MnB2 (P6/mmm): calculated and measured properties

Lattice constant a. Calculations give 2.987 Å with DFT-PBEsol. In the lab it is 3.008 Å (C32).

Volume. Calculations give 7.7 Å³/atom with optB88-vdW, 8.176 Å³/atom with SOGGA11, 7.545 Å³/atom with PET-OMat-S (machine-learned potential), 7.857 Å³/atom with r2SCAN+rVV10, 7.421 Å³/atom with DFT-PBEsol, 7.173 Å³/atom with DFT (LDA), 7.49 Å³/atom with revTPSS, 7.875 Å³/atom with DFT-r2SCAN, 7.492 Å³/atom with SevenNet-l3i5 (machine-learned potential), 7.388 Å³/atom with AM05, 7.501 Å³/atom with WC, 7.741 Å³/atom with MS0 and 7.145 Å³/atom with MACE-MPA-0 (machine-learned potential). In the lab it is 7.92 Å³/atom (diffraction).

Lattice constant c. Calculations give 2.882 Å with DFT-PBEsol. In the lab it is 3.035 Å (C32).